Calculated properties

Nb₂ZrPb₃O₉ (P4mm, #99) / r²SCAN / density of states within about 0.4 eV of the Fermi energy 0.279 states/eV per atom
ordered Hf₀.₁₂₅Ti₀.₈₇₅Si (Pmmm, #47) / LAK / density of states within about 0.4 eV of the Fermi energy 0.509 states/eV per atom
Ti4Ni4GeSi3 (Pm), at 16 GPa / LDA / density of states within about 0.4 eV of the Fermi energy 0.473 states/eV per atom
ordered Hf₀.₅Ti₀.₅MoO₄ (P2/m, #10) / r2SCAN+D3(BJ) / density of states within about 0.4 eV of the Fermi energy 0.301 states/eV per atom / degree of spin polarisation around EF 99.37 % / largest on-site spin moment 1.048 μB
Mo3ReS6Se2 (Cm), -2.25% biaxial strain in the (100) plane, other dimensions held / GFN1-xTB (tight binding) / density of states within about 0.4 eV of the Fermi energy 0.245 states/eV per atom
Fe2As (P4/nmm) / PBE / density of states within about 0.4 eV of the Fermi energy 0.954 states/eV per atom / largest on-site spin moment 1.905 μB [experiment: ordered moment 1.28 μB (for Fe, neutron diffraction)]
Co (Fm-3m) / rSCAN (remark: doubtful) / density of states within about 0.4 eV of the Fermi energy 2.134 states/eV per atom
ordered Hf₀.₇₅Zr₀.₂₅Mo₂ (R3m, #160), -0.8% equibiaxial strain in (0001) / PBEsol / density of states within about 0.4 eV of the Fermi energy 0.593 states/eV per atom / strain-induced change in total energy 2.201 meV atom⁻¹ / average of the two in-plane principal stresses (tension taken as positive) -2.482 GPa
VNbTa₂Ti₂C₆ (Amm2, #38), uniaxially strained by -4.5% along [001] / PBEsol / density of states within about 0.4 eV of the Fermi energy 0.374 states/eV per atom / strain-induced change in total energy 47.59 meV atom⁻¹ / tension-positive uniaxial stress -35.27 GPa
AuCu9In2 (P3m1) / optB88-vdW / density of states within about 0.4 eV of the Fermi energy 0.341 states/eV per atom
NbHf₃O₈ (I4̄2m, #121) / PBE (remark: doubtful) / density of states within about 0.4 eV of the Fermi energy 0.338 states/eV per atom
Mo₃NbSe₈ (Pmm2, #25) / PW91 / density of states within about 0.4 eV of the Fermi energy 0.273 states/eV per atom